2H-WS2 [P63/mmc], +3.6% shear strain between [0001] and [11-20] / GFN1-xTB (tight binding) (remark: doubtful: it relaxed to a cell whose proportions differ from the given one's by over 8%) / computed energy band gap: 1.83 eV [experimental value: WS2 (layered van der Waals crystal, P63/mmc): band gap 1.4 eV (300 K, ionic liquid-gated ambipolar transistor transfer curves)]
Zn3Cd3S2Se4 [P3m1, No. 156], +1.6% uniaxial strain along [1-100] / v2-sregTM / computed energy band gap: 1.03 eV
GaYO2S [P4mm, No. 99] / DSH / computed energy band gap: 4.07 eV
Hg2Zn3Se2Te3 [R3m] / HSE06 / computed energy band gap: 0.29 eV
K2BrI [R-3m] / PBEsol / computed energy band gap: 3.78 eV
Ga4InP3Sb2 [R3m, No. 160], -1.5% biaxial strain in the (0001) plane / HSE06 / computed energy band gap: 0.21 eV
Hf2BiNaO6 [R3, No. 146] / HSE06 / computed energy band gap: 4.58 eV
AlNaAsH [P63mc, No. 186], at 6 GPa / HSE06 / computed energy band gap: 2.73 eV
SnI4 [P-43m, No. 215] / LDA+SOC / computed energy band gap: 1.07 eV [experimental value: SnI4 (Pa-3): optical gap 2.6 eV (film, UV-vis absorption)]
SnPb2Br6 [R-3m, No. 166], at 3 GPa / r2SCAN+rVV10 / computed energy band gap: 2.27 eV
CrTi2N [R-3m, No. 166], on the lattice of Zr2CrN / HSE06 / computed energy band gap: 0.00 eV
NbSrNO2 [P4mm, No. 99] / WC / computed energy band gap: 1.52 eV [experimental value: NbSrNO2 (phase not stated): band gap 1.8 eV]